{"formula": "NiTi austenite", "experiment": "NiTi (P21/m): volume = 13.69 Å³/atom (diffraction)", "xc": "DFT (r2SCAN)", "mean atomic volume [Å^3/atom]": 13.3}
{"formula": "RuCo3GeSi3", "sg": "R3", "case": "under biaxial strain of -2% in the (0001) plane", "xc": "AM05", "remark": "doubtful: the smearing may have much effect on the result", "magnetization M [μB/atom]": 0.00}
{"formula": "CoPt", "sg": "P-3m1", "case": "under biaxial strain of +1% in the (0001) plane", "experiment": "unstrained CoPt (L1_0, P4/mmm): magnetic anisotropy constant = 4.9 MJ/m³ (K1)", "xc": "DFT (LDA)", "remark": "doubtful", "magnetocrystalline anisotropy K per atom (K > 0 for an easy axis) [meV per atom]": -0.013, "magnetocrystalline anisotropy energy density (positive for an easy axis) [MJ/m³]": -0.153}
{"formula": "Ti4MoCu3", "sg": "P4/mmm", "xc": "MS1", "magnetization M [μB/atom]": 0.29}